DFT results

At the HISS level, WRu<sub>2</sub>Zn (No. 225) (at p = 10 GPa) shows an electronic DOS in a window of about ±0.2 eV centered on the Fermi energy of 0.046 states/eV per atom.
Measurements on unstrained Fe2CoGe (F-43m) find a saturation moment per atom of 1.35 μB (polycrystal, 5 K, SQUID magnetometry at 5 T). According to r²SCAN+SOC, Fe2CoGe (P4/mmm) (on the lattice of Fe2SiGe) has a net spin moment of 1.7 μB per atom.
According to DSH, KLiSeO<sub>4</sub> (No. 216) has a calculated band-gap energy of 9.1 eV.
At the r2SCAN meta-GGA level, CsH2P (Amm2) shows a static relative permittivity of 9.
According to PET-OMat-S (machine-learned potential), AuCuSb<sub>2</sub> (No. 38) has a bulk modulus B of 65 GPa.
According to WC, BeZnSe<sub>2</sub> (No. 156) (ε_[0001] = -3%, uniaxial) has an atomic volume of 19 A^3/atom.
At the r2SCAN meta-GGA level, CsAgPo (No. 129) shows a calculated minimum direct band gap of 0.836 eV.
At the r2SCAN meta-GGA level, Cd<sub>3</sub>In<sub>2</sub>GaSb<sub>3</sub>S<sub>3</sub> (No. 8) shows a maximum phonon frequency at Γ (simulation cell) of 294.6 cm^-1 and an enthalpy of mixing ΔH<sub>mix</sub> from the R3m end members CdGaSbS and CdInSbS of -0.596 meV per atom.
According to r2SCAN meta-GGA, IrCu (No. 129) has an electronic DOS in a window of about ±0.2 eV centered on the Fermi energy of 0.648 states/eV per atom, a mean carrier speed at the Fermi energy of 3.520 10⁵ m/s, a polycrystalline shear modulus in the Voigt-Reuss-Hill approximation of 111.1 GPa, an E<sub>VRH</sub> of 288.3 GPa, a C11 of 421.2 GPa and a C12 of 164.4 GPa.
According to rVV10, ZrSn<sub>2</sub>S<sub>5</sub>Se (No. 156) (+0.8% equibiaxial strain in (0001)) has a calculated band-gap energy of 0.7 eV.
At the HSE06 hybrid DFT level, VAgSi2 (P4/mmm) shows a formation energy of 0.1 eV atom⁻¹.
According to r2SCAN meta-GGA, Ti<sub>3</sub>In (No. 139) has an electrical resistivity at 300 K of 37 μΩ·cm.